DFT results

| formula | symmetry | case | experimental value | method | remark | result |
|---|---|---|---|---|---|---|
| gallium sulfide (Ga2S3) | Imm2, orthorhombic | at 4 GPa | Ga2S3 (Cc) at ambient pressure: volume = 21.34 Å³/atom (294 K, diffraction) | LDA | - | volume per atom 18.9 Å^3/atom |
| MnPtCuNi5 intermetallic | Pmmm, orthorhombic | - | - | r²SCAN | - | net magnetic moment μ 0.95 μB per atom |
| TaWNi6 | P-6m2 | -1.6% biaxial strain in the (0001) plane | - | PET-OMat-S (machine-learned potential) | - | energy difference ΔE with respect to the unstrained lattice 9.647 meV/atom; average in-plane stress (σxx + σyy)/2 (tensile > 0) -8.206 GPa |
| Y3Pt2Ga9 intermetallic | Immm, orthorhombic | -0.5% biaxial strain in the (100) plane | - | PET-MAD-S 1.6 (machine-learned potential) | - | energy difference ΔE with respect to the unstrained lattice 0.500 meV/atom; average in-plane stress (σxx + σyy)/2 (tensile > 0) -0.891 GPa |
| ordered WS1.5Se0.5 | P3m1, trigonal | +2% uniaxial strain along [11-20] | - | PBE | - | harmonic mean of the directional hole effective masses 0.637 m0 |
| MoSiC2 | R3m | -2.4% biaxial strain in the (10-10) plane | - | PET-MAD-S 1.6 (machine-learned potential) | - | energy difference ΔE with respect to the unstrained lattice 19.64 meV/atom; average in-plane stress (σxx + σyy)/2 (tensile > 0) -11.35 GPa |
| silver calcium phosphide (AgCaP) | P-62m, hexagonal | - | - | PBEsol | - | formation enthalpy -0.81 eV per atom |
| Sc | Im-3m | - | - | WC | doubtful: it includes the strain energy of another functional's geometry | E − E_hcp 112.4 meV/atom |
| calcium manganese phosphide (Ca4Mn5P5) | Amm2, orthorhombic | - | - | PBE | - | formation enthalpy -0.56 eV per atom |
| CaGa2P2 | R-3m | - | - | LDA | - | theoretical bandgap energy 0.00 eV |
| Ge2Sb2S5 | Cm, monoclinic | +2% biaxial strain in the (001) plane, other dimensions held | - | r²SCAN | doubtful: the cells may differ in a second way, such as a distortion that only some of them made, so their differences needn't come from the stated change | theoretical bandgap energy 0.39 eV |
| Cr4TiVC4 | C2/m | - | - | LDA | - | electronic density of states near the Fermi level (within about 0.2 eV) 0.912 states/eV per atom |
| wurtzite BP | P63mc | - | BP (phase not stated): formation enthalpy = -27.6 kcal/mol (298 K, crystalline, fluorine bomb calorimetry) | WC | - | formation enthalpy -0.44 eV per atom |
| HgSiCSe | - | 2D sheet, +6% biaxial strain in its plane | - | PBE | - | electronic density of states near the Fermi level (within about 0.2 eV) 0.343 states/eV per atom; energy difference ΔE with respect to the unstrained lattice 64.12 meV/atom; average in-plane stress σ2D (+ tensile, − compressive) 4.853 N/m |
| V2Se8I | I422 | - | - | PET-OMat-S (machine-learned potential) | - | lowest q = 0 optical phonon frequency ν_opt (minus sign if imaginary) 28.79 cm⁻¹ |
| ScGe2TaO6 | Fm-3m, cubic | - | - | TPSS | - | me* 0.28 m0 |
| gamma-MoC | - | - | formation enthalpy = -8.4 kJ/mol (simple hexagonal, 298 K) | PBEsol | - | formation enthalpy -0.23 eV per atom |
| gaspéite (NiCO3) | - | spins ferromagnetic | NiCO3 (R-3c): ordered moment = 1.9 μB (for Ni, at 4.5 K, by neutron diffraction, on a powder) | WC | - | largest single-site spin moment (m_max) 1.595 μB |
| Li4Mg2PbSn intermetallic | R-3m, rhombohedral | - | - | PBE | - | unit cell dimension a 4.771 Å; c-axis length 23.39 Å; mass density 4.346 g/cm³; mean nearest-neighbor separation 2.896 Å; smallest first-neighbour distance of lithium 2.881 Å; largest Li–ligand distance in the first coordination shell 2.966 Å |
| sodium bismuth oxide (NaBiO2) | P63/mmc, hexagonal | - | - | r²SCAN | doubtful: it includes the strain energy of another functional's geometry | ΔE (vs. P4mm phase) 153.7 meV/atom |
| zinc-blende GaN | - | at 1.5 GPa | GaN (P63mc) at ambient pressure: volume = 11.52 Å³/atom (diffraction) | GFN1-xTB (tight binding) | - | volume per atom 12.7 Å^3/atom |
| cubic AlP | - | - | bulk modulus = 95 GPa | LDA | - | B0 87 GPa |
| Eu2Au2Cd intermetallic | P4/mbm, tetragonal | - | - | PBE+U | - | volume per atom 27.9 Å^3/atom |
| ordered InP0.5As0.5 | F-43m, cubic | - | - | PBEsol | - | energy per atom referenced to the R3m atomic arrangement 0.001 meV/atom |